Computed values

| formula | symmetry | case | method | remark | result | observed |
|---|---|---|---|---|---|---|
| IrPtSi2 | Pmn21 | (100) surface, 5.3 Å film | WC | - | work function φ 4.93 eV | - |
| InGaSbBi(11-20) surface | #160 | 6.8 Å film | PBE+D3(BJ) | - | electronic DOS in a window of about ±0.2 eV centered on the Fermi energy 0.104 states/eV per atom | - |
| orthorhombic NiGe | Pnma | (100) surface, 10.6 Å film | DFT-PBE | - | calculated bandgap energy 0.00 eV | - |
| MoTe2 | P21/m | - | DFT (LDA) | doubtful: it includes the strain energy of another functional's geometry | formation energy -0.23 eV/atom | formation enthalpy = -84 kJ/mol (powder, 298.15 K, quoted from O'Hare and Hope) |
| Co2Ag | I4/mmm | - | EAM (force field) | - | G_Hill 51.31 GPa; VRH Young's modulus 138.3 GPa; C11 235.3 GPa; C12 89.78 GPa; C13 135.9 GPa; C33 175.7 GPa | - |
| zinc-blende GaSb | F-43m | (110) surface, 6.6 Å film | revPBE | - | CBM depth below vacuum 4.19 eV | electron affinity = 4.06 eV (single crystal, (110) face, photoelectric threshold minus gap) |
| CdZnO2 | P-4m2 | - | DFT-PBEsol | - | K0 123 GPa | - |
| In2SeS | - | freestanding sheet | PBE0@PBE | - | calculated largest energy gap near the Fermi level 3.294 eV; calculated electronic gap between occupied and empty levels 3.294 eV | - |
| LuGa3 | #221 | neutral Ga_{Lu}, 32-atom cell, Ga-rich | DFT-PBEsol | - | E_form 0.83 eV | - |
| TaMoS4 | #187 | - | PBE+D3(BJ) | - | formation energy -1.07 eV/atom | - |
| MgZn4S3O2 | Imm2 | - | r2SCAN+D3(BJ)-ATM | - | V/N 16.1 Å^3/atom | - |
| Al3As2P | #156 | - | DFT-PBE | - | calculated largest energy gap near the Fermi level 1.419 eV; calculated electronic gap between occupied and empty levels 1.419 eV | - |
| fluorite-type PtIn2(111) surface | - | 7.5 Å film | SevenNet-l3i5 (machine-learned potential) | - | surface formation energy 0.61 J m-2 | - |
| Hg2SSe(10-10) surface | #186 | 7.5 Å film | DFT-PBE | - | CBM depth below vacuum 5.04 eV | - |
| Cs2TaCl6(111) surface | #225 | 12.3 Å film | DFT-PBE | - | mean nearest-neighbor separation 2.706 Å; film thickness (nucleus to nucleus) 8.965 Å; smallest interatomic separation 2.416 Å | - |
| AlTaO4(001) surface | #12 | 12.3 Å film | HSE06@PBE | - | calculated bandgap energy 5.82 eV | - |
| Mg2Ge3O8(100) surface | #12 | 4.9 Å film | DFT (r2SCAN) | - | surface formation energy 0.97 J m-2 | - |
| Sb4SeTe5 | #10 | freestanding sheet, 3 layers | HSEsol | - | calculated smallest direct gap 0.524 eV | - |
| AlCl3 | #12 | freestanding sheet, 4 layers | HSE06@PBE | - | VBM depth below vacuum 8.75 eV | - |
| Se | #152 | - | PBE+D3(BJ) | - | cell parameter a 4.067 Å; c-axis length 5.131 Å | a = 4.35, c = 4.96 Å (A8) |
| WTaO4(100) surface | #113 | 9.9 Å film | DFT (r2SCAN) | - | VBM depth below vacuum 5.03 eV | - |
| YRu3Al2 | #191 | - | DFT-PBE | doubtful: the average over energy may be far from the value at the Fermi level itself, and can even change the other way | electronic DOS in a window of about ±0.4 eV centered on the Fermi energy 1.104 states/eV per atom | - |
| Ti2CN | #59 | - | DFT (LDA) | - | electronic DOS in a window of about ±0.2 eV centered on the Fermi energy 0.288 states/eV per atom | - |
| Pd | - | (001)-oriented film, about 14 Å thick, with Pt for the outermost Pd | revPBE | - | electronic DOS in a window of about ±0.2 eV centered on the Fermi energy 2.200 states/eV per atom | - |
| ZrSnSi2O8 | #71 | - | DFT-PBEsol | - | calculated bandgap energy 2.15 eV | - |
| CoPtGeSi | Pmc21 | - | DFT-PBEsol | - | electronic DOS in a window of about ±0.2 eV centered on the Fermi energy 0.241 states/eV per atom | - |
| NaAg2 | #227 | neutral H_{i}, 24-atom cell, Na-rich | DFT-PBEsol | - | E_form 0.41 eV | - |
| HfTaNb2C4 | P4/mmm | Sn substituting for Ta, 1 in 4 | SCAN | doubtful: it includes the strain energy of another functional's geometry | substitution energy 5.39 eV | - |
| ScAlO3(001) surface | #12 | 11.5 Å film | rigid-ion Morse (force field) | - | surface formation energy 2.26 J m-2 | - |
| W2Mo(100) surface | #12 | 4.8 Å film | DFT (r2SCAN) | - | work function φ 4.05 eV | - |
| NiCo2Si6(100) surface | #71 | 3.8 Å film | DFT-PBEsol | - | electronic DOS in a window of about ±0.2 eV centered on the Fermi energy 0.532 states/eV per atom | - |
| ThTe2I2 | #12 | freestanding sheet, 1 layer | hybrid DFT (HSE06) | - | CBM depth below vacuum 3.74 eV | - |